DyAu3Al7 (R-3c): calculated and measured properties

Volume. Experiment gives 17.73 Å³/atom (diffraction). Calculations give 17.8 Å³/atom with DFT-r2SCAN.